alpha-ZrSi was studied in r2SCAN+D3, where its atomic volume equals 17.4 A^3/atom. Experimentally, ZrSi (Pnma) has a volume of 17.41 Å³/atom (diffraction).

CaGeO3 perovskite in Pnma was studied in r2SCAN+D4, where its atomic volume equals 10.3 A^3/atom. When it is measured, the volume is 10.32 Å³/atom (diffraction).